Computed values

orthorhombic TiNb5Ga2C2 (space group Amm2) by MACE-MPA-0 (machine-learned potential) -> bulk elastic modulus 187 GPa
rhombohedral AuRhO2 (space group R-3m), under +5.4% shear between [1-100] and [0001] by HSE06 -> E_strained − E_unstrained 4.061 meV per atom, shearing stress (τ) 1.925 GPa
NbWTi4Si2C8 (space group Pm) by HSE06 -> volume 12.3 Å³ per atom
tetragonal Ag2MgSiO4 (space group I-4), P = 4 GPa by SCAN (remark: doubtful) -> direction-averaged hole mass m_h (harmonic mean) 2.383 mₑ
Ag6AsPO8 (space group R3), -1.5% biaxial strain in the (10-10) plane by HSE06 -> calculated band-gap energy 1.54 eV
rhombohedral SbGaF6 (space group R-3) by DD-r²SCANH -> calculated minimum direct band gap 7.309 eV
Zr2NiGeSi (space group C2/m), +1.2% biaxial strain in the (001) plane by r2SCAN -> D(E) averaged from about 0.2 eV below to about 0.2 eV above E_F 0.526 states/eV per atom, E_strained − E_unstrained 3.570 meV per atom, avg. in-plane stress (+ = tension) 2.994 GPa
triclinic C4Cl4S3 (space group P-1) by optPBE-vdW -> enthalpy of formation -0.06 eV atom⁻¹
MnSnPAs (space group I212121) by r2SCAN (remark: not the ground state) -> D(E) averaged from about 0.2 eV below to about 0.2 eV above E_F 0.509 states/eV per atom, spin polarisation near the Fermi level -23.31 %, max. atomic spin moment m_s 3.674 μB
tetragonal Cs2MgBr2Cl2 (space group I4/mmm) by PBEsol -> electron effective mass m* 0.38 mₑ
B2 MnPd (space group Pm-3m), +2.4% biaxial strain in the (001) plane by PET-OMat-S (machine-learned potential) (remark: not the ground state) -> volume 15.3 Å³ per atom; vs observed: unstrained MnPd (Pm-3m): volume = 15.63 Å³/atom (diffraction)
VCrMnGe (space group F-43m) by r2SCAN (remark: doubtful) -> volume 12.4 Å³ per atom
monoclinic CoPd2 (space group C2/m), (010)-layered antiferromagnetic order by r2SCAN -> calculated band-gap energy 0.00 eV
tetragonal MgHgPb2P4 (space group I-4) by MS-PBEl -> enthalpy of formation 0.04 eV atom⁻¹
cubic NbRuFeIn (space group F-43m) by r2SCAN -> isotropic shear modulus μ (Hill approximation) 107.9 GPa, Hill-averaged Young's modulus 277.6 GPa, C11 349.3 GPa, C12 150.5 GPa, C44 113.9 GPa
triclinic CH3N3O2Se (space group P-1), P = 8 GPa by r²SCAN+D4 -> calculated band-gap energy 3.74 eV
tetragonal TiGeO4 (space group I-4m2) by HSE06 -> enthalpy of formation -2.41 eV atom⁻¹
2H delafossite silver aluminium oxide, +1.2% isotropic strain within the (11-20) plane by HSE06 -> volume 11.2 Å³ per atom; vs observed: unstrained AgAlO2 (P63/mmc): volume = 11.09 Å³/atom (diffraction)
Al2PAs (space group R-3m) by optB88-vdW -> calculated band-gap energy 0.45 eV
TiTa3Nb2Ru6 (space group P4mm) by r2SCAN -> bulk elastic modulus 244 GPa
tetragonal Ti3Fe2Pd (space group P4/mmm) by rSCAN -> D(E) averaged from about 0.2 eV below to about 0.2 eV above E_F 0.558 states/eV per atom
cubic ScCoCuSn (space group F-43m) by PET-OMat-S (machine-learned potential) -> longitudinal sound speed in the polycrystalline material 4.784 km s⁻¹, polycrystalline transverse sound velocity 2.369 km s⁻¹, Debye temperature Θ_D from the average sound velocity 316.1 K
monoclinic strontium dioxide (space group C2/c) by GLLB-SC (remark: doubtful: the differences between the cells may be largely numerical noise or rounding) -> electron effective mass m* 1.35 mₑ
CaCu2Se2 (space group P-3m1) by SCAN -> calculated minimum direct band gap 1.043 eV
cubic gallium monosulfide (space group Fm-3m) by PBEsol -> bulk elastic modulus 83 GPa; vs observed: GaS (P63/mmc): bulk modulus = 37 GPa
nickel by PBEsol -> D(E) averaged from about 0.2 eV below to about 0.2 eV above E_F 1.668 states/eV per atom, average Fermi velocity 2.829 10⁵ m/s, spin polarisation near the Fermi level -80.32 %, isotropic shear modulus μ (Hill approximation) 107.2 GPa, Hill-averaged Young's modulus 277.8 GPa, C11 314.4 GPa; vs observed: shear modulus = 76 GPa (typical value), Young's modulus = 207 GPa (bulk), C11 = 248.1 GPa (single crystal, 300 K)
rhombohedral CsClF6 (space group R-3m) by PBEsol -> isotropic shear modulus μ (Hill approximation) 3.26 GPa, Hill-averaged Young's modulus 8.87 GPa, C11 18.60 GPa, C12 7.35 GPa, C13 7.00 GPa
cubic BaSiCl6 (space group Fm-3m) by TASK -> electron effective mass m* 0.60 mₑ
Bi2Te3-type In2Te3 (space group R-3m) by vdW-DF -> volume 35.0 Å³ per atom; vs observed: In2Te3 (F-43m): volume = 35.18 Å³/atom (diffraction)
bcc metallic silver by LDA -> D(E) averaged from about 0.2 eV below to about 0.2 eV above E_F 0.272 states/eV per atom, average Fermi velocity 13.90 10⁵ m/s, C11 128.0 GPa, C12 139.7 GPa, C44 72.87 GPa
anatase titanium(IV) oxide (space group I4_1/amd), +2% isotropic strain within the (001) plane by r2SCAN -> E_strained − E_unstrained 8.609 meV per atom, avg. in-plane stress (+ = tension) 6.083 GPa
orthorhombic SnClF3 (space group Cmcm), P = 4 GPa by PBEsol+D3(BJ) -> volume 15.6 Å³ per atom